Simulation summary

compound & space group & case & theory & remark & result & experiment \\
\hline
V$_2$AlC MAX phase & P6$_3$/mmc & under uniaxial strain of +3% in the [0001] direction & PET-OMat-S (machine-learned potential) & - & E$_{strain}$ 8.674 meV atom⁻¹; uniaxial normal stress (compression negative) 7.940 GPa & - \\
BaSrTi$_2$O$_6$ & P4/mmm & - & WC & doubtful: it includes the strain energy of another functional's geometry & heat of formation -3.23 eV per atom & - \\
vacancy-ordered double perovskite Cs$_2$HfI$_6$ & - & +3% equibiaxial strain in (110) & DFT (PBE) & - & mean atomic volume 50.9 Å³ per atom & unstrained Cs2HfI6 (Fm-3m): volume = 43.46 Å³/atom (diffraction) \\
ZrNCl & - & two-dimensional (2D) nanosheet, -2.4% in-plane biaxial strain & DFT (PBEsol) & - & E$_{vac}$ − E$_{CBM}$ 4.28 eV & - \\
Cd$_2$Sn$_2$S$_2$TeSe & Pmm2 & - & MACE-MPA-0 (machine-learned potential) & - & lowest q = 0 optical phonon frequency ν$_{opt}$ (minus sign if imaginary) -80.23 cm^-1 & - \\
WNiAl$_2$ & Fm$\bar{3}$m & same cell size and shape as NbNiAl$_2$ & r2SCAN meta-GGA & - & magnetic moment per atom 0.00 Bohr magnetons per atom & - \\
delta1-MoN & - & - & SevenNet-0 (machine-learned potential) & - & mean atomic volume 10.3 Å³ per atom & MoN (P63mc): volume = 10.01 Å³/atom (diffraction) \\
Mg$_2$CdZn$_2$O$_5$ & R3m & under uniaxial strain of +1.5% in the [0001] direction & HSE06 hybrid DFT & - & calculated min. direct gap 2.041 eV & - \\
WPtPd$_2$Si$_4$ & Pm & same cell size and shape as CoPtPd$_2$Si$_4$ & DFT (PBE) & - & electronic DOS in a window of about ±0.2 eV centered on the Fermi energy 0.423 states/eV per atom & - \\
PtSSe & P$\bar{6}$m2 & same cell size and shape as MoSSe & r²SCAN+rVV10 & - & electronic DOS in a window of about ±0.2 eV centered on the Fermi energy 0.646 states/eV per atom & - \\
PdNi & P$\bar{6}$m2 & -1.5% equibiaxial strain in (10$\bar{1}$0) & CHGNet 0.3.0 (machine-learned potential) & - & mean atomic volume 13.2 Å³ per atom & - \\
alpha-quartz SiO2 & P3221 & - & rigid-ion Morse (force field) & - & mean atomic volume 12.7 Å³ per atom & volume = 12.54 Å³/atom (diffraction) \\
In2Ga4ScAlSe12 & P1 & +1.5% biaxial strain in the (010) plane, other dimensions held & DFT (PBEsol) & - & mean NN distance 2.517 Å; shortest Ga–X distance (X in the first shell) 2.442 Å; distance from Ga to its farthest first-shell neighbor 2.758 Å & - \\
fergusonite LaNbO$_4$ & C2/c & under biaxial strain of +3% in the (001) plane, other dimensions fixed & HSE06@PBE & - & calculated band gap 5.78 eV & LaNbO4 (C2/c): optical gap = 4.35 eV (from a fit that allows for excitons, at an unstated temperature, by diffuse reflectance, on a powder) \\
WO$_3$ & Cmcm & - & TPSS & - & electron band mass 0.37 m_e & WO3 (P21/c): electron mass = 0.9 m_e (298 K, approximate value) \\
ScInYN3 & P-3m1 & +1.5% biaxial strain in the (0001) plane, other dimensions held & DFT (PBE) & - & electron band mass 0.36 m_e & - \\
MnFe2PtGe2 & P3m1 & on the lattice of MnFe2NiGe2 & DFT (PBEsol) & - & calculated band gap 0.00 eV & - \\
GaAlAsSb & R3m & - & PET-OMat-S (machine-learned potential) & - & Voigt–Reuss–Hill shear modulus 32.48 GPa; VRH Young's modulus 81.40 GPa; second-order elastic constant C$_{11}$ 105.6 GPa; second-order elastic constant C$_{12}$ 33.53 GPa; second-order elastic constant C$_{13}$ 26.65 GPa; second-order elastic constant C$_{33}$ 110.0 GPa & - \\
LaYP2 & P4/mmm & - & PET-MAD-S 1.6 (machine-learned potential) & - & incompressibility 78 GPa & - \\
ZrAg & Pm-3m & - & DFT (PBEsol) & - & electronic DOS in a window of about ±0.2 eV centered on the Fermi energy 1.499 states/eV per atom; ⟨v$_F$⟩ 2.910 10⁵ m/s; energy relative to the P4/nmm phase 149.4 meV atom⁻¹ & - \\
TiSiO$_4$ & F$\bar{4}$3m & - & MACE-MPA-0+D3(BJ) (machine-learned potential) & without LO-TO splitting & top zone-centre optical mode 1019 cm^-1 & - \\
CaCN$_2$ & R$\bar{3}$m & - & DFT (PBE) & - & harmonic mean of the directional hole effective masses 0.874 m_e & - \\
Ta$_2$CTe$_2$ & - & two-dimensional (2D) nanosheet & PBE+SOC & - & electronic DOS in a window of about ±0.2 eV centered on the Fermi energy 0.210 states/eV per atom & - \\
La$_2$Si$_2$O$_7$ & P2$_1$/m & +0.5% equibiaxial strain in (001) & r2SCAN meta-GGA & - & static k value 10.9 & - \\